Simulation summary

Crystal  Symmetry  System  experimental value  Method  Remark  Result
cubic VPd₃  No. 221  +2.25% uniaxial deformation along [111]  -  PBEsol  not the ground state  wavenumber of the lowest-lying optical phonon at the Brillouin zone centre (negative if imaginary) 130.6 1/cm
rhombohedral ZnHg₄S₂Te₃  No. 160  -  -  Stillinger-Weber (force field)  -  wavenumber of the lowest-lying optical phonon at the Brillouin zone centre (negative if imaginary) 25.42 1/cm
Al2Se2ClBr  Cm  -  -  r2SCAN+D3(BJ)  -  wavenumber of the lowest-lying optical phonon at the Brillouin zone centre (negative if imaginary) 43.11 1/cm
2H-SnS2  P-3m1  at 4.5 GPa  SnS2 (P-3m1): thermal conductivity = 3.45 W/(m K) (nanostructure, 16 nm, in the basal plane, 295 K, microfabricated thermoelectric measurement platform)  rev-vdW-DF2  -  wavenumber of the lowest-lying optical phonon at the Brillouin zone centre (negative if imaginary) 207.7 1/cm; orientation-averaged phonon thermal conductivity at room temperature 10.93 W/m-K; κL (⊥ c, 300 K) 14.13 W/m-K; average κL at room temperature (isotopically pure) 11.30 W/m-K
hexagonal Ti₂PtPdGa₂  No. 187  -  -  PET-OMAD-S (machine-learned potential)  -  wavenumber of the lowest-lying optical phonon at the Brillouin zone centre (negative if imaginary) 71.82 1/cm
monoclinic Cu₁₀InSn  No. 12  biaxially strained by -2.4% in the (010) plane, cell otherwise fixed  -  PBEsol  -  wavenumber of the lowest-lying optical phonon at the Brillouin zone centre (negative if imaginary) 52.56 1/cm
tetragonal In₂Al₃P₅  No. 119  under an applied pressure of 1 GPa  -  HSE06  -  wavenumber of the lowest-lying optical phonon at the Brillouin zone centre (negative if imaginary) 61.79 1/cm
trigonal Be₄Zn₂S₃Se₃  No. 156  -  -  PET-OMAD-S (machine-learned potential)  -  wavenumber of the lowest-lying optical phonon at the Brillouin zone centre (negative if imaginary) 45.71 1/cm
ScSnTe3  P-31m  -  -  rVV10  -  wavenumber of the lowest-lying optical phonon at the Brillouin zone centre (negative if imaginary) 34.70 1/cm
orthorhombic PtZn₂Al  No. 59  -  -  PBEsol  -  wavenumber of the lowest-lying optical phonon at the Brillouin zone centre (negative if imaginary) 69.94 1/cm; electron-phonon coupling constant λ 0.385; average distance an electron travels between collisions at room temperature 10.65 nm
rhombohedral CsRb₂SbF₆  No. 146  -  -  PBEsol  -  wavenumber of the lowest-lying optical phonon at the Brillouin zone centre (negative if imaginary) 63.18 1/cm
hexagonal NbPdGe  No. 194  -  -  HSE06  -  wavenumber of the lowest-lying optical phonon at the Brillouin zone centre (negative if imaginary) -78.35 1/cm